Computed values

As measured, Cu2CdGeS4 (Pmn21) has a band gap of 2.05 eV (orthorhombic). When wurtzite-stannite Cu$_{2}$CdGeS$_{4}$ (r2SCAN-optimized structure) is calculated with B3LYP, the theoretical min. direct gap is 1.93 eV. We ran PBE0 on Ba3MgTa2O9 [P-3m1] and found that its theoretical min. direct gap is 5.86 eV. When orthorhombic GeS2 [Fdd2] is calculated with AM05 (remark: it relaxed far from the starting structure), the theoretical min. direct gap is 2.40 eV. We ran G0W0@r2SCAN, plus r2SCAN's shift by spin-orbit coupling on CsSbS$_{2}$ [P2$_{1}$/c] (at the r2SCAN+rVV10 geometry) and found that its theoretical min. direct gap is 3.26 eV. Experimentally, NaAsSe2 (Pc) has an optical gap of 1.87 eV (roughly, from a Tauc plot that assumes a direct gap, at room temperature, by diffuse reflectance, on a powder). When delta-NaAsSe$_{2}$ is calculated with PBE, the theoretical min. direct gap is 1.21 eV. When Pb$_{2}$(VO)$_{3}$(SeO$_{3}$)$_{5}$ [Pnma] is calculated with r2SCANh, the theoretical min. direct gap is 3.19 eV. In the lab, Ba3V2O8 (R-3m) shows a band gap of 3.8 eV (powder, diffuse reflectance). When palmierite-type Ba$_{3}$V$_{2}$O$_{8}$ is calculated with revPBE, the theoretical min. direct gap is 3.83 eV. As measured, PtS (P42/mmc) has a band gap of 0.64 eV (thermal gap). We ran PBEsol on cooperite (PtS) and found that its theoretical min. direct gap is 0.52 eV. Experiment gives Bi2Te3 (R-3m) a smallest direct gap of 0.18 eV. When rhombohedral Bi2Te3 [R-3m] is calculated with r2SCAN+rVV10, corrected for spin-orbit coupling, the theoretical min. direct gap is 0.17 eV. When GdFe$_{3}$(BO$_{3}$)$_{4}$ [R32] (based on the r²SCAN + U crystal structure) is calculated with HSE06, the theoretical min. direct gap is 3.76 eV. As measured, Tl2Te3 (C2/c) has a band gap of 0.7 eV. We ran evGW0 on Tl$_{2}$Te$_{3}$ [Cc] (at the r2SCAN+rVV10 geometry) and found that its theoretical min. direct gap is 1.18 eV. Experiment gives LiB3O5 (Pna21) a band gap of 7.78 eV (298 K, direct). When LBO (LiB$_{3}$O$_{5}$) (r2SCAN-optimized structure) is calculated with an optimally tuned hybrid, the theoretical min. direct gap is 10.44 eV.